{"formula": "vacancy-ordered double perovskite Cs2HfI6", "case": "neutral V_Hf, 36-site supercell", "xc": "DFT (PBE)", "theoretical largest energy gap near the Fermi level [eV]": 0.644, "theoretical E_LUMO − E_HOMO [eV]": 0.525}
{"formula": "sulvanite-type Cu3VSe4", "case": "As_Se, 12.5% As doping", "xc": "DFT (PBEsol)", "theoretical largest energy gap near the Fermi level [eV]": 0.655, "theoretical E_LUMO − E_HOMO [eV]": 0.000}
{"formula": "4H-BaRuO3", "sg": "P63/mmc, No. 194", "case": "neutral V_Ba (site 1 of 2), 40-site supercell", "xc": "DFT (PBEsol)", "mean outward relaxation of the nearest neighbours around the defect [Å]": 0.018, "max. displacement of host atoms [Å]": 0.315}
{"formula": "(100) D022 TiAl3 surface", "case": "3.8 Å thick film", "xc": "DFT-LDA", "surface formation energy [J/m2]": 2.01}
{"formula": "(110) TiMoSi4 surface", "sg": "F222, No. 22", "case": "6.1 Å thick film", "xc": "DFT (PBE)", "average nearest-neighbor distance [Å]": 2.453, "slab thickness d between the centres of the outermost atoms [Å]": 5.561, "minimum atomic pair distance r_min [Å]": 2.369}
{"formula": "MgInAlO4", "sg": "R3m, No. 160", "case": "neutral V_Al, 28-atom simulation cell, with respect to the elemental phases", "xc": "r2SCAN meta-GGA", "formation energy E_f [eV]": 12.38}
{"formula": "WS2", "sg": "P63/mmc, No. 194", "case": "two-dimensional (2D) nanosheet, 1-layer-thick film", "xc": "DFT-LDA", "IP [eV]": 5.94, "observed": "WS2 (R3m): ionisation energy 5.74 eV (film, 1 layer)"}
{"formula": "MoN", "sg": "P63/mmc", "case": "neutral Mo vacancy (site 1 of 2), under -0.8% of biaxial strain in the (0001) plane, 32-atom cell, Mo-rich", "xc": "optB88-vdW", "remark": "doubtful: it includes the strain energy of another functional's geometry", "formation energy E_f [eV]": 0.77}
{"formula": "AgLiTcCl6", "sg": "R3, No. 146", "case": "Zn_Li, on 1 of 4 sublattice sites", "xc": "r2SCAN meta-GGA", "remark": "doubtful", "density of states within about 0.4 eV of the Fermi energy [states/eV per atom]": 0.811}
{"formula": "rock-salt ScN", "xc": "vdW-DF2", "theoretical energy gap [eV]": 0.16, "observed": "band gap 0.9 eV"}
{"formula": "Hf", "case": "film with its surfaces parallel to the (10-10) planes, ~11 Å thick, outermost Hf replaced by Ta", "xc": "DFT (PBE)", "theoretical energy gap [eV]": 0.00}
{"formula": "alpha-Zr", "sg": "P63/mmc", "case": "(10-10) surface, 11.0 Å film", "xc": "MEAM (force field)", "surface formation energy [J/m2]": 2.16, "observed": "Zr (α (hcp), P63/mmc): mean surface energy 1.9 J/m²"}
{"formula": "Zr4CN3", "sg": "R-3m, No. 166", "case": "Hf_Zr (next to 6 N), 25% Hf doping", "xc": "DFT (PBEsol)", "density of states within about 0.4 eV of the Fermi energy [states/eV per atom]": 0.299}
{"formula": "(100) NaLiC2 surface", "sg": "Imm2, No. 44", "case": "8.1 Å thick film", "xc": "r2SCAN+D3(BJ)", "theoretical energy gap [eV]": 4.00}
{"formula": "InGa2As2Bi", "sg": "P3m1, No. 156", "xc": "DFT (PBE)", "theoretical energy gap [eV]": 0.00}
{"formula": "Ga2TeSe", "sg": "R3m, No. 160", "case": "-1.2% biaxial strain in the (0001) plane, indexed on the ordered cell", "xc": "rev-vdW-DF2", "lattice parameter along the a axis [Å]": 3.913, "lattice parameter c [Å]": 24.81}